Computed values

| Formula | Symmetry | Case | Method | Average volume per atom [Å³ per atom] | measured |
|---|---|---|---|---|---|
| rhombohedral AlO3Sc | #161 | at 2 GPa | PBEsol | 9.6 | AlO3Sc (Pnma) at ambient pressure: volume = 9.30 Å³/atom (293 K, diffraction) |
| tetragonal As2Cu4LiP | #123 | at 4 GPa | PBEsol | 17.9 | - |
| trigonal CrF5Hg2O | #144 | - | PBE+U | 15.1 | - |
| Zn2SiO4 | I-42d | +3.6% uniaxial strain along [001] | PBE | 11.7 | unstrained Zn2SiO4 (R-3): volume = 12.52 Å³/atom (diffraction) |
| cubic CdZn | #227 | - | PBEsol | 18.1 | - |
| monoclinic As2GaIn | #8 | +0.8% uniaxial strain along [010] | PET-OMat-S+D3(BJ) (machine-learned potential) | 25.8 | - |
| trigonal MgO3Zn2 | #156 | -0.75% biaxial strain in the (0001) plane | PBEsol | 11.8 | - |
| hexagonal Ni2Sn | #194 | - | r²SCAN | 13.6 | - |
| monoclinic Ge3Si13 | #8 | -2% uniaxial strain along [100] | Tersoff (force field) | 20.2 | - |
| tetragonal SSeZn2 | #115 | +3% biaxial strain in the (001) plane | PBE | 22.4 | - |
| orthorhombic CN3Ta2W2 | #44 | -1.2% uniaxial strain along [100] | r²SCAN | 10.5 | - |
| tetragonal BaI3K | #127 | - | PET-OMat-S+D3(BJ) (machine-learned potential) | 53.4 | - |
| 2H-AlP | - | at 2 GPa | GFN1-xTB (tight binding) | 20.9 | - |
| InGaTe2 | P-3m1 | - | PBE+D3(BJ) | 32.6 | - |
| hexagonal close-packed W | - | - | PBE | 16.4 | W (Im-3m): volume = 15.85 Å³/atom (diffraction) |
| rhombohedral AlGa2InO6 | #146 | +0.5% uniaxial strain along [0001] | SevenNet-0 (machine-learned potential) | 10.4 | - |
| monoclinic Cr2O7Rb2 | #15 | +1.5% uniaxial strain along [010] | PET-OMat-S (machine-learned potential) | 19.7 | unstrained Cr2O7Rb2 (C2/c): volume = 17.69 Å³/atom (diffraction) |
| hexagonal Co4GeTi | #187 | at 20 GPa | PBE | 10.8 | - |
| Sr2TiNbO6 | I4/m | -2% uniaxial strain along [100] | PBEsol | 12.2 | - |
| orthorhombic GeO6Si2 | #21 | -2% uniaxial strain along [100] | PET-OMat-S (machine-learned potential) | 14.8 | - |
| monoclinic LaO6Sc2Y | #8 | +0.75% uniaxial strain along [100] | r²SCAN | 13.4 | - |
| monoclinic CdMnS2 | #8 | +1.2% uniaxial strain along [100] | PET-OMat-S (machine-learned potential) | 24.2 | - |
| trigonal CdHgSeTe | #156 | - | PBE | 33.4 | - |
| orthorhombic CHfSi | #43 | at 1.5 GPa | PBE | 13.8 | - |
| AgAu2Ga | F-43m | - | PET-MAD-S 1.6 (machine-learned potential) | 17.3 | - |
| tetragonal CoFeNi5Pd | #123 | - | MACE-MPA-0 (machine-learned potential) | 11.7 | - |
| GeSc2S2Te2 | I-4m2 | - | r²SCAN | 25.2 | - |
| rhombohedral BrCsO3 | #160 | - | PBEsol | 19.7 | - |
| orthorhombic Al2F8KTl | #65 | - | vdW-DF-cx | 13.6 | - |
| orthorhombic FeMnNi3Pd3 | #47 | - | r²SCAN | 12.9 | - |
| gamma′-GaNi3 | - | - | LDA | 10.7 | - |
| ReNiAs | F-43m | - | rSCAN | 14.8 | - |